With MACE-MPA-0 (machine-learned potential), we obtain for Ga2SeTe2 (Imm2) (+3% biaxial strain in the (001) plane) a strain energy of 8.922 meV atom⁻¹ and an average in-plane stress (tensile positive) of 1.495 GPa.
With LDA, we obtain for orthorhombic Ga3AlSr4O10 (Fmm2, orthorhombic) (remark: doubtful) a direction-averaged hole mass mh (harmonic mean) of 1.429 m_0.
With revM11, we obtain for ZrS3 (P21/m) (+1% uniaxial strain along [100]) a calculated band-gap energy of 6.97 eV. In the lab, unstrained ZrS3 (P21/m) shows a band gap of 1.91 eV.
With r2SCAN, we obtain for CsAg2YCl6 (R-3) (remark: doubtful) a direction-averaged hole mass mh (harmonic mean) of 3.323 m_0.
With PBEsol, we obtain for WP (P63/mmc) (started as wurtzite) a formation energy per atom of 0.26 eV/atom.
With HSE06, we obtain for orthorhombic Al3RhCu2 (Cmmm, orthorhombic) a calculated band-gap energy of 0.00 eV.
Calculations on rhombohedral Al3In2N5 (R3m, rhombohedral) (+2% (0001) biaxial strain, out-of-plane dimension fixed) with r2SCAN yield an average distance from each atom to its closest neighbor of 1.948 Å, a shortest In–X distance (X in the first shell) of 2.110 Å and a distance from indium to the furthest atom in its first coordination sphere of 2.198 Å.
Calculations on monoclinic RbGeH2 (C2, monoclinic) with N12-SX yield a calculated band-gap energy of 2.71 eV.